Simulation summary

At the PBEsol level, Fe6 Ge2 Si1 Sn3 in Immm shows a mass density of 9.201 g/cm³, an average nearest-neighbor distance ⟨d_NN⟩ of 2.550 Å, a lattice constant a of 4.179 Å, a unit-cell edge length b of 5.927 Å, a unit-cell edge length c of 12.60 Å and an avg. distance from Ge to its 8 NNs of 2.578 Å.
According to r²SCAN, α-cristobalite SiO2 in P41212 (-0.5% biaxial strain in the (001) plane) has a volume per atom of 14.2 Å³ per atom. As measured, unstrained SiO2 (P41212) has a volume of 14.35 Å³/atom (diffraction).